Simulation summary

| Formula | Space group | System | Theory | Remark | Result | experiment |
|---|---|---|---|---|---|---|
| TaNb5N6 (tantalum niobium nitride) | P-62m | - | PBEsol | - | mean density of states in a window of roughly ±0.4 eV centred on E_F 0.211 states/eV per atom; Hill-averaged shear modulus G_H 216.2 GPa; Hill-averaged Young's modulus 536.7 GPa; highest Γ-point phonon frequency of the simulation cell 663.4 cm^-1; mixing energy relative to NbN and TaN in the P63/mmc structure -2.707 meV per atom; ν (Hill average) 0.241 | - |
| ScInSe2 (scandium indium selenide) | R-3m | - | SOGGA | - | average volume per atom 23.8 Å³ per atom | - |
| HgGa4P4Se | R3m | - | PET-MAD-S 1.6 (machine-learned potential) | - | lowest zone-center optical phonon frequency (negative if imaginary) 25.00 cm^-1; average lattice thermal conductivity at 300 K 6.184 W/(m K); phonon thermal conductivity κ_ph in the plane normal to c at 300 K 8.042 W/(m K); lattice thermal conductivity parallel to c (300 K) 2.467 W/(m K); isotropic average of the lattice thermal conductivity tensor at 300 K in the absence of isotopic disorder 6.356 W/(m K) | - |
| ErCu4Zn | F-43m | on the lattice of ScCu4Zn | PBEsol+SOC | - | mean density of states in a window of roughly ±0.2 eV centred on E_F 1.285 states/eV per atom; maximum local spin moment 2.417 μB; maximum absolute m_orb over all atomic sites 3.331 μB | - |
| β-bismuth tetratitanate | - | +2% equibiaxial strain in (001) | PET-OMat-S (machine-learned potential) | - | energy difference ΔE with respect to the unstrained lattice 7.722 meV per atom; direction-averaged in-plane stress σ_ip (positive for tension) 4.793 GPa | - |
| CuTeF6 | Fm-3m | - | r2SCAN-L | - | average volume per atom 16.9 Å³ per atom | - |
| FeGe2 | P42/mnm | - | GW (G₀W₀@HSE06) | - | calculated direct gap E_g,dir 1.440 eV | - |
| Ag-Sn compound AgSn2 | Fm-3m | keeping the CuSn2 lattice | HSE06 | doubtful | mean density of states in a window of roughly ±0.2 eV centred on E_F 0.426 states/eV per atom; mean Fermi velocity ⟨v_F⟩ 12.06 10⁵ m/s | - |
| hexagonal La2O3 | P-3m1 | - | HSE06 | - | average volume per atom 16.3 Å³ per atom | La2O3 (Ia-3): volume 18.62 Å³/atom (diffraction) |
| LiCuGa2Se4 (lithium copper gallium selenide) | I-4 | +0.75% [110] uniaxial strain | PBEsol | - | lowest zone-center optical phonon frequency (negative if imaginary) 62.98 cm^-1 | - |
| Cu2AlGaSTe3 | P1 | - | r2SCAN+D3(BJ)-ATM | - | m_e* 0.26 m_0 | - |
| Na-Cd-Bi compound NaCdBi | F-43m | - | MACE-MPA-0 (machine-learned potential) | - | average volume per atom 31.0 Å³ per atom | - |
| CaRh3SiGe | P-6m2 | - | HSE06 | - | ΔE_f -1.01 eV per atom | - |
| ScInZnSe3 (scandium indium zinc selenide) | Cmcm | +2% equibiaxial strain in (010) | r2SCAN+rVV10 | - | average volume per atom 24.7 Å³ per atom | - |
| NbCrN | P4/nmm | -1% uniaxial strain along [001] | HSE06 | - | calculated band gap E_g 0.00 eV | - |
| Tl3AsSe3 (thallium arsenic selenide) | R3m | - | HSE06 | - | average volume per atom 30.9 Å³ per atom | volume 28.50 Å³/atom (diffraction) |
| InAsO4 | Cmcm | - | TASK | - | m_e* 0.34 m_0 | - |
| Sn6Si3Ge | R3m | - | r2SCAN+SOC | - | average volume per atom 29.0 Å³ per atom | - |
| Hf-Ti-Mn compound HfTi4Mn | C2/m | (001) biaxial strain, ε_∥ = -3.6%, ε_⊥ = 0 | r2SCAN | without LO-TO splitting | top zone-centre optical mode 330 cm^-1 | - |
| Y-Mo-Al compound Y2MoAl3 | R-3m | - | PET-OMat-S (machine-learned potential) | - | lowest zone-center optical phonon frequency (negative if imaginary) 112.6 cm^-1 | - |
| La-Zr-Co-Sn compound LaZrCo2Sn2 | P-3m1 | keeping the LaZrCo2Ge2 lattice | PBEsol | - | mean density of states in a window of roughly ±0.2 eV centred on E_F 0.564 states/eV per atom | - |
| In2Al2PSb2As | C2 | - | LDA | - | ΔE_f -0.25 eV per atom | - |
| Si3C | P-3m1 | +3% uniaxial strain along [11-20] | CHGNet 0.3.0 (machine-learned potential) | doubtful: it relaxed to a cell whose proportions differ from the given one's by over 8% | lowest zone-center optical phonon frequency (negative if imaginary) 38.48 cm^-1 | - |
| KBeN (potassium beryllium nitride) | Cmce | - | MGGAC | doubtful | directionally averaged hole effective mass (harmonic mean) 1.392 m_0 | - |